We ran SevenNet-0 (machine-learned potential) on ordered Hf0.5Ti0.5N [No. 123] and found that its mean atomic volume is 11 Å³/atom.
When Nb3TiO8 [No. 71] (-3% (001) biaxial strain) is calculated with DFT (r2SCAN), the unit-cell edge length a is 5.763 Å, the unit-cell parameter b is 6.526 Å, the length of lattice vector c is 6.961 Å, the crystallographic density D_x is 5.767 g/cc, the mean nearest-neighbour (NN) spacing is 1.942 Å and the minimum first-shell distance around Ti is 1.917 Å.
When Ni2Ge (dinickel germanide) [No. 194] (under 3 GPa) is calculated with DFT (PBEsol), the density of states N(E) averaged over approximately E_F ± 0.2 eV is 0.598 states/eV per atom.
We ran PBE+D3(BJ) on NaCl-type indium monoselenide (remark: without LO-TO splitting) and found that its highest Γ-point phonon frequency is 100 cm-1. Experimentally, InSe (gamma (layered), R3m) has a highest zone-centre phonon of 227 cm⁻¹ (Raman).